{"compound": "intermetallic Ru2Ni", "space_group": "Fm-3m, no. 225", "method": "DFT-PBEsol", "remark": "without LO-TO splitting", "highest zone-center phonon [cm-1]": 284}
{"compound": "YSc2N3 (yttrium scandium nitride)", "space_group": "P-3m1, no. 164", "method": "DFT-r2SCAN", "volume [Å³/atom]": 12.5}
{"compound": "Ga2PAs", "space_group": "R3m, no. 160", "system": "R3m chemical order, 25% hetero-pairs", "method": "DFT-PBE", "volume [Å³/atom]": 22.3}
{"compound": "CuPt-ordered In2PAs", "space_group": "R3m", "method": "DFT-PBE", "remark": "doubtful: it includes the strain energy of another functional's geometry", "energy relative to the P3m1 structure [meV/atom]": -7.32}
{"compound": "HgCd7S6Se2", "space_group": "Cm, no. 8", "method": "DFT (LDA)", "hole mass (harmonic mean over directions) [m_e]": 0.173}
{"compound": "WVO4 (tungsten vanadium oxide)", "space_group": "Cmmm, no. 65", "system": "-0.5% isotropic strain within the (010) plane", "method": "DFT-PBE", "lattice constant a [Å]": 6.611, "lattice constant b [Å]": 6.867, "lattice constant c [Å]": 2.847, "density [g/cm³]": 7.676, "mean distance to the nearest neighbour [Å]": 1.961, "shortest distance from O to its first shell of neighbours [Å]": 1.935}
{"compound": "InGa3P3Sb", "space_group": "Pmm2, no. 25", "system": "-1.2% axial strain in the [100] direction", "method": "optB88-vdW", "theoretical band gap [eV]": 0.00}
{"compound": "NbIrGe (niobium iridium germanide)", "space_group": "Pnma, no. 62", "system": "-0.75% isotropic strain within the (001) plane", "method": "MACE-MPA-0 (machine-learned potential)", "volume [Å³/atom]": 15.6, "experiment": "unstrained NbIrGe (Pnma): volume 15.52 Å³/atom (diffraction)"}
{"compound": "WAs2O7", "space_group": "P21/c", "method": "DFT-r2SCAN", "electron effective mass [m_e]": 1.16}
{"compound": "chalcopyrite lithium aluminum telluride", "method": "DFT-PBEsol", "elastic constant C13 [GPa]": 26.34, "elastic constant C33 [GPa]": 40.73, "elastic constant C44 [GPa]": 18.74, "Poisson's ratio (Hill average)": 0.317, "longitudinal speed of sound in a polycrystal [km/s]": 3.377, "transverse speed of sound in a polycrystal [km/s]": 1.750}
{"compound": "aluminum phosphate (AlPO4)", "space_group": "I-4, no. 82", "method": "DFT-PBEsol", "electron effective mass [m_e]": 0.56}
{"compound": "Al3As2Sb", "space_group": "P3m1, no. 156", "method": "DFT-r2SCAN", "remark": "without LO-TO splitting", "highest zone-center phonon [cm-1]": 380}
{"compound": "W2Mo2SeTe7", "space_group": "P3m1, no. 156", "method": "SevenNet-l3i5 (machine-learned potential)", "remark": "doubtful: it includes the strain energy of another functional's geometry", "formation energy [eV/atom]": -0.25}
{"compound": "Ba3SrTa2O9 (barium strontium tantalum oxide)", "space_group": "P-3m1, no. 164", "system": "-1.6% isotropic strain within the (11-20) plane", "method": "DFT-PBEsol", "energy relative to the unstrained cell [meV/atom]": 4.512, "mean in-plane stress, positive in tension [GPa]": -3.010}
{"compound": "GeSi3", "space_group": "P-4m2, no. 115", "system": "+3.6% isotropic strain within the (100) plane", "method": "PET-OMAD-S (machine-learned potential)", "volume [Å³/atom]": 21.7}
{"compound": "rock-salt lead selenide", "system": "+2% isotropic strain within the (111) plane", "method": "PET-OMAD-S (machine-learned potential)", "volume [Å³/atom]": 28.8, "experiment": "unstrained PbSe (Fm-3m): volume 28.45 Å³/atom (120 K, diffraction)"}
{"compound": "CrMn2ScN (chromium manganese scandium nitride)", "space_group": "P4/mmm, no. 123", "method": "DFT (LDA)", "remark": "doubtful", "magnetic moment [μB/atom]": 0.53}
{"compound": "Co8Si3Ge", "space_group": "Pm, no. 6", "system": "ferromagnetically ordered", "method": "DFT-PBEsol", "magnetic moment [μB/atom]": 0.15}
{"compound": "wurtzite GaSb", "space_group": "P63mc", "method": "DFT (LDA)", "volume [Å³/atom]": 27.8}
{"compound": "KMgSb (potassium magnesium antimonide)", "space_group": "P4/nmm, no. 129", "system": "-3% isotropic strain within the (110) plane", "method": "DFT (LDA)", "remark": "doubtful", "mean electronic relative permittivity": 7.761, "long-wavelength refractive index (mean over directions)": 2.786}
{"compound": "rorisite (CaFCl)", "space_group": "P4/nmm", "method": "SevenNet-l3i5 (machine-learned potential)", "lowest optical phonon at the zone centre (negative if imaginary) [cm⁻¹]": 126.5}
{"compound": "Ta2MoHg", "space_group": "Fm-3m", "method": "DFT-r2SCAN", "lowest optical phonon at the zone centre (negative if imaginary) [cm⁻¹]": 119.0}
{"compound": "zinc chromite (ZnCr2O4)", "space_group": "I4_1/amd, no. 141", "method": "TASK", "magnetic moment [μB/atom]": 0.00}
{"compound": "Ti2AlO4 (titanium aluminum oxide)", "space_group": "Fd-3m, no. 227", "system": "pressurized to 6 GPa", "method": "DFT-PBEsol", "density of states within about 0.4 eV of the Fermi level [states/eV per atom]": 0.470}
{"compound": "B2AsSb", "space_group": "P-4m2", "system": "+1% biaxial strain in the (001) plane", "method": "WC", "remark": "without LO-TO splitting", "highest zone-center phonon [cm-1]": 661}
{"compound": "lithium tungstate (Li2WO4)", "space_group": "Fd-3m, no. 227", "system": "-1.2% isotropic strain within the (001) plane", "method": "DFT-PBEsol", "energy relative to the unstrained cell [meV/atom]": 1.247, "mean in-plane stress, positive in tension [GPa]": -1.331}
{"compound": "copper gallium oxide (CuGaO2)", "space_group": "I4mm, no. 107", "system": "pressurized to 8 GPa", "method": "r2SCAN+D3(BJ)", "change in volume [%]": -10.07}
{"compound": "Nb2TiN3 (niobium titanium nitride)", "space_group": "P2/m, no. 10", "method": "DFT-PBE", "formation energy [eV/atom]": -1.25}
{"compound": "rhombohedral Ba2BiTaO6", "system": "+1% isotropic strain within the (0001) plane", "method": "DFT-PBE", "lattice constant a [Å]": 6.216, "lattice constant c [Å]": 14.73, "density [g/cm³]": 7.687, "mean distance to the nearest neighbour [Å]": 2.208, "shortest distance from Ta to its first shell of neighbours [Å]": 2.019, "longest distance from Ta to its first shell of neighbours [Å]": 2.019}
{"compound": "Sr2HfTiO6 (strontium hafnium titanium oxide)", "space_group": "P4/mmm, no. 123", "method": "DFT-PBEsol", "volume [Å³/atom]": 12.8}
{"compound": "Ta6CN2", "space_group": "P312, no. 149", "system": "-0.8% isotropic strain within the (10-10) plane", "method": "r2SCAN+rVV10", "density of states within about 0.2 eV of the Fermi level [states/eV per atom]": 0.279}
{"compound": "Janus SnSSe", "space_group": "P3m1", "system": "-0.5% biaxial strain in the (0001) plane", "method": "PBE+D3(BJ)", "electron effective mass [m_e]": 0.33}